Crystal  Symmetry  System  Theory  Result  measured
ordered Ta0.5Nb0.5  Pm-3m  -  PBEsol  ω_log 13.4 meV; λL (clean limit) 31 nm; superconducting coherence length in the clean limit 36 nm; superconducting gap variation over the Fermi surface 22 %; product λ⟨ω²⟩ of EPC constant and mean square phonon frequency 273 meV²  -
Lu2Ir2Ge  Immm  -  r2SCAN+rVV10  transport spin polarization (negative if minority spins dominate) 0.0 %; Fermi velocity (RMS average) 5.29 10⁵ m/s; minimum directional plasma frequency 3.44 eV; electron mean free path–resistivity product λρ_0 13.6 10⁻¹⁶ Ω m²; ρ0λ along the optimal transport axis 8.6 10⁻¹⁶ Ω m²; (ρλ)_max (worst axis) 24.1 10⁻¹⁶ Ω m²  -
NaPb3SbS5  P1  -  HSE06  calculated Eg^dir 1.39 eV  -
LiGaGe-type lithium zinc antimonide  -  -  r2SCAN  V/N 20.3 A^3/atom  -
LiMg4Sb3  R-3m  -  r2SCAN+rVV10  electron effective mass for density of states calculations 1.08 m_0; minimum directional electron effective mass 0.23 m_0; electron effective mass in the heaviest direction 0.51 m_0; energy of the next band above the CBM at the same k-point, relative to the CBM 0.18 eV; DOS effective mass md* for holes 0.63 m_0; lowest hole effective mass in any crystal direction 0.14 m_0  -
indium(II) telluride  C2/m  -  r2SCAN+rVV10  electron effective mass for density of states calculations 0.17 m_0; minimum directional electron effective mass 0.15 m_0; electron effective mass in the heaviest direction 0.27 m_0; energy of the next band above the CBM at the same k-point, relative to the CBM 0.31 eV; DOS effective mass md* for holes 1.05 m_0; lowest hole effective mass in any crystal direction 0.23 m_0  InTe (tetragonal, I4/mcm): electron mass 0.09 m_e, hole mass 0.26 m_e
BiInS3  R3m  -  optB86b-vdW  D_calc 5.32 g/cm^3  -
RuSb2Te  P2_1/c  element: Sb  r2SCAN+rVV10, harmonic  single-axis r.m.s. atomic displacement √⟨u²⟩ of Sb at T = 298 K (r2SCAN with van der Waals correction) 0.072 Å  -
LuCuCd2Se4  R3m  -  r2SCAN+rVV10  D_calc 6.43 g/cm^3; formation energy with respect to competing phases 42 meV/atom; cohesive energy Ec 3.77 eV per atom  -
Li3VS4  I-42m  -  HSE06  calculated Eg^dir 2.81 eV  -
K2PbSnSb2  P3m1  -  r2SCAN+rVV10  electron effective mass for density of states calculations 0.30 m_0; minimum directional electron effective mass 0.17 m_0; electron effective mass in the heaviest direction 0.35 m_0; energy of the next band above the CBM at the same k-point, relative to the CBM 0.47 eV; DOS effective mass md* for holes 0.99 m_0; lowest hole effective mass in any crystal direction 0.17 m_0  -
Ta2Te  P4/mmm  -  r2SCAN+D4  magnetization M 0.00 Bohr magnetons per atom  -
NaBeP  C2/m  -  HSE06  enthalpy of formation -0.43 eV per atom  -
InTi2Si2N5  R-3m  -  r2SCAN+rVV10  V/N 12.1 A^3/atom  -
RbLuS2  R-3m  -  r2SCAN  V/N 26.1 A^3/atom  volume 26.25 Å³/atom (293 K, diffraction)
alpha-lithium metagallate  -  -  HSE06  calculated Eg^dir 6.12 eV  LiGaO2 (Pna21): band gap 5.2 eV